{"compound": "hexagonal Ti4Al3", "space_group": "P6/mmm", "system": "+2% axial strain in the [11-20] direction", "method": "SevenNet-0 (machine-learned potential)", "strain-induced change in total energy [meV/atom]": 1.765, "uniaxial stress (tension positive) [GPa]": 1.684}
{"compound": "triclinic C24H12B2N4S4", "space_group": "P-1", "system": "external pressure of 1.5 GPa", "method": "HSE06+D3(BJ)", "remark": "without LO-TO splitting", "maximum zone-center phonon frequency (no LO-TO splitting) [cm⁻¹]": 3255}
{"compound": "orthorhombic Pd6CuAl2", "space_group": "Fmmm", "method": "DFT (r2SCAN)", "unit cell dimension a [Å]": 4.073, "b [Å]": 10.23, "lattice parameter c [Å]": 12.20, "density [g/cm3]": 9.886, "⟨d_NN⟩ [Å]": 2.543}
{"compound": "CoPtIr2Ge2Si6", "space_group": "Pm", "system": "-3% biaxial strain in the (001) plane", "method": "DFT (r2SCAN)", "density of electronic states g(E) within roughly 0.4 eV on either side of the Fermi level [states/eV per atom]": 0.268, "strain-induced change in total energy [meV/atom]": 11.47, "average of the two in-plane principal stresses (tension taken as positive) [GPa]": -3.686}
{"compound": "orthorhombic LiAgNaTaTe4", "space_group": "P222", "method": "DFT (r2SCAN)", "computed E_gap [eV]": 1.68}
{"compound": "orthorhombic Pb2Hg2SeTe3", "space_group": "Pmm2", "method": "PET-MAD-S 1.6 (machine-learned potential)", "remark": "without LO-TO splitting", "maximum zone-center phonon frequency (no LO-TO splitting) [cm⁻¹]": 107}
{"compound": "orthorhombic Ag4Co", "space_group": "Ibam", "system": "+0.75% axial strain in the [100] direction", "method": "hybrid DFT (HSE06)", "computed E_gap [eV]": 0.00}
{"compound": "ZrPd7Pt", "space_group": "Imm2", "method": "PET-OMat-S (machine-learned potential)", "volume [Å³ per atom]": 15.8}
{"compound": "monoclinic CuP2MoSe6", "space_group": "C2/m", "method": "rev-vdW-DF2", "density of electronic states g(E) within roughly 0.4 eV on either side of the Fermi level [states/eV per atom]": 0.497, "spin polarisation near the Fermi level [%]": -0.20, "maximum local spin moment [μB]": 0.196, "ΔE relative to the C2 configuration [meV/atom]": -12.63}
{"compound": "MgMnCu4Zn2", "space_group": "P4/mmm", "method": "SCAN", "total magnetic moment per atom [Bohr magnetons per atom]": 0.00}
{"compound": "orthorhombic C2N2Se", "space_group": "Cmce", "system": "external pressure of 2 GPa", "method": "r2SCAN+rVV10", "volume [Å³ per atom]": 17.7, "observed": "C2N2Se (Pbca) at ambient pressure: volume 18.94 Å³/atom (200 K, diffraction)"}
{"compound": "triclinic Hf3PtSe8", "space_group": "P1", "system": "ε_biax = -1% in the (001) plane", "method": "HSE06+D3", "volume [Å³ per atom]": 24.3}
{"compound": "rhombohedral NiIn2SnO6", "space_group": "R3", "method": "HSE12", "volume [Å³ per atom]": 11.7}
{"compound": "trigonal CoAu4Cu5", "space_group": "P3m1", "method": "PET-OMat-S (machine-learned potential)", "second-order elastic constant C44 [GPa]": 13.34, "isotropic Poisson ratio (VRH)": 0.415, "longitudinal sound velocity v_l (polycrystalline) [km/s]": 3.569, "aggregate shear-wave velocity V_S [km/s]": 1.361, "θ_D from the mean sound velocity [K]": 188.0}
{"compound": "rhombohedral AgSn", "space_group": "R-3m", "method": "PET-MAD-S 1.6 (machine-learned potential)", "relative energy E_rel vs. the CsCl-type polymorph [meV/atom]": -75.15}
{"compound": "Ir3Co4Ru", "space_group": "Cm", "method": "DFT (r2SCAN)", "remark": "doubtful", "volume [Å³ per atom]": 12.8}
{"compound": "tetragonal ZrAu6Al", "space_group": "P4/mmm", "method": "MACE-MPA-0 (machine-learned potential)", "wavenumber of the lowest-lying optical phonon at the Brillouin zone centre (negative if imaginary) [cm⁻¹]": 33.71}
{"compound": "tetragonal NpNi2Pb2", "space_group": "I4/mmm", "method": "DFT (PBEsol)", "enthalpy of formation [eV atom⁻¹]": 0.38}
{"compound": "tetragonal Hf4AuIn3", "space_group": "I4/mmm", "method": "PET-OMat-S (machine-learned potential)", "enthalpy of formation [eV atom⁻¹]": -0.22}
{"compound": "Mn2Co2Al7", "space_group": "C2/m", "system": "-1% biaxial strain in the (001) plane", "method": "DFT (r2SCAN)", "total magnetic moment per atom [Bohr magnetons per atom]": 0.59}
{"compound": "orthorhombic LiAgAl2Sn2Se8", "space_group": "Imm2", "system": "+0.5% axial strain in the [001] direction", "method": "HSE12s", "strong-absorption onset (α = 10 μm⁻¹) [eV]": 2.811, "optical reflectivity at a wavelength of 589 nm [%]": 24.19, "index of refraction at 589 nm": 2.879, "589 nm extinction coefficient": 0.379, "index of refraction at 193 nm": 2.283, "193 nm extinction coefficient": 2.393}
{"compound": "cubic PZT 50/50", "space_group": "Fm-3m", "method": "DFT (r2SCAN)", "volume [Å³ per atom]": 13.3}
{"compound": "brannerite-type CdV2O6", "space_group": "C2/m", "method": "DFT (PBEsol)", "unit cell dimension a [Å]": 9.387, "b [Å]": 3.542, "lattice parameter c [Å]": 6.953, "density [g/cm3]": 4.855, "⟨d_NN⟩ [Å]": 1.784, "cell angle beta (conventional cell) [degrees]": 113.4, "observed": "a = 9.359, b = 3.568, c = 6.98 Å (crystal structure determination, on the paper's own axes), density 4280 kg/m³"}
{"compound": "HfFe2Ge", "space_group": "Fm-3m", "method": "vdW-DF", "remark": "without LO-TO splitting", "maximum zone-center phonon frequency (no LO-TO splitting) [cm⁻¹]": 265}
{"compound": "monoclinic SnPt2MoS8", "space_group": "P2/m", "system": "at the lattice parameters of SnPt2MoSe8", "method": "r2SCAN+rVV10", "computed E_gap [eV]": 0.00}
{"compound": "tetragonal Lu4FeMg3", "space_group": "P4/mmm", "method": "DFT (r2SCAN)", "bulk modulus B [GPa]": 56}
{"compound": "rhombohedral YZn2SbO6", "space_group": "R3", "method": "DFT (PBEsol)", "density [g/cm3]": 6.119, "⟨d_NN⟩ [Å]": 2.013, "unit cell dimension a [Å]": 5.339, "lattice parameter c [Å]": 14.43, "mean bond length between the Y site and its 6 nearest neighbours [Å]": 2.248}
{"compound": "B2 CoGa", "space_group": "Pm-3m", "system": "(111) biaxial strain, ε_∥ = +1.5%, ε_⊥ = 0", "method": "WC", "density of electronic states g(E) within roughly 0.2 eV on either side of the Fermi level [states/eV per atom]": 0.743, "mean Fermi velocity ⟨v_F⟩ [10⁵ m/s]": 2.557}
{"compound": "tetragonal In2BiSb", "space_group": "P-4m2", "method": "SevenNet-0+D3(BJ) (machine-learned potential)", "G_VRH [GPa]": 10.44, "Young's modulus (Voigt–Reuss–Hill average) [GPa]": 28.75, "second-order elastic constant C11 [GPa]": 53.40, "second-order elastic constant C12 [GPa]": 28.15, "second-order elastic constant C13 [GPa]": 34.09, "second-order elastic constant C33 [GPa]": 50.86}
{"compound": "trigonal Sr2YO3", "space_group": "P-3m1", "system": "ordered, space group P-3m1, 17% unlike pairs", "method": "DFT (r2SCAN)", "volume [Å³ per atom]": 15.8}
{"compound": "triclinic Ca2CrP3", "space_group": "P-1", "system": "ε_biax = -2% in the (001) plane", "method": "DFT (PBEsol)", "volume [Å³ per atom]": 18.6}
{"compound": "Hf2Cu2GeSiSb2", "space_group": "P-4m2", "method": "DFT (r2SCAN)", "second-order elastic constant C33 [GPa]": 129.9, "second-order elastic constant C44 [GPa]": 54.86, "isotropic Poisson ratio (VRH)": 0.290, "longitudinal sound velocity v_l (polycrystalline) [km/s]": 4.398, "aggregate shear-wave velocity V_S [km/s]": 2.393, "θ_D from the mean sound velocity [K]": 301.6}